DFT results

Formula  Space group  Case  Method  Remark  Result  observed
BiSb3Te6  Cm  neutral missing Te atom (site 2 of 6), 30-atom cell, μi = μi(pure element)  PBE+D3(BJ)  -  E_form 1.6 eV  -
AlIn2N6Sc3  C2/m  -  LDA (VWN)  doubtful  hole effective mass (harmonic mean over directions) 0.685 mₑ  -
ScInO3  R3c  (11-20) surface, 8.1 Å film  MACE-MPA-0+D3(BJ) (machine-learned potential)  -  surface energy σ 1.7 J/m²  -
LiSe6Ti3  P-3m1  neutral missing Se atom (site 1 of 3), supercell size: 30 atoms  PBE+D3(BJ)  -  density of states N(E) averaged over approximately EF ± 0.4 eV 0.523 states/eV per atom  -
AgF5Li4  R-3m  Pb substitutional on Ag, 1 out of 4  PBE+D3  doubtful  total magnetization of the cell 0.920 μB  -
Ca2N  R-3m  (11-20)-oriented surface, 5.3 Å thick film  r2SCAN  -  density of states N(E) averaged over approximately EF ± 0.2 eV 0.575 states/eV per atom  -
ordered Ga0.2Al0.8As  Imm2  -  HSE06@PBE  -  theoretical lowest direct bandgap 2.140 eV  -
ordered W0.5Mo0.5SSe  Pm  neutral antisite S on the Se sublattice (site 4 of 4), supercell size: 24 atoms  rVV10  -  theoretical maximum gap around the Fermi energy 0.744 eV; theoretical HOMO-LUMO gap 0.744 eV  W0.5Mo0.5SSe (alloy, P63/mmc): optical gap 1.74 eV (nanostructure, UV-Vis absorbance)
CSi3  P3m1  (11-20) surface, 5.1 Å film  PBE  -  theoretical energy gap 0.0 eV  -
O4TiW  Pmma  (100)-oriented surface, 7.9 Å thick film  optB86b-vdW+U  doubtful: it includes the strain energy of another functional's geometry  surface energy σ 1.3 J/m²  -
AsIn3PSb  P3m1  (11-20)-oriented surface, 8.9 Å thick film  PBE+D3(BJ)  -  theoretical energy gap 0.8 eV  -
O6Pb2SSe  -  nanosheet  r2SCAN  -  E_form -1.1 eV per atom  -
HfTi4N5  I4/m  -  TPSS  -  density of states N(E) averaged over approximately EF ± 0.4 eV 0.428 states/eV per atom  -
HfS2Se2Sn  -  nanosheet  PET-OMat-S (machine-learned potential)  -  alloy formation energy referenced to the corresponding HfSnSe4 and HfSnS4 sheets 2.637 meV/atom  -
ZrB2  -  (11-20) film, about 8 Å thick  WC  -  theoretical energy gap 0.0 eV  -
Au3Cd2  C2/m  -  PBEsol  -  a 9.143 Å; length of lattice vector b 4.147 Å; cell length c 6.490 Å; mass density 15.11 g/cm³; mean distance to the closest neighbouring atom 2.879 Å; conventional unit cell angle β 133.2 °  -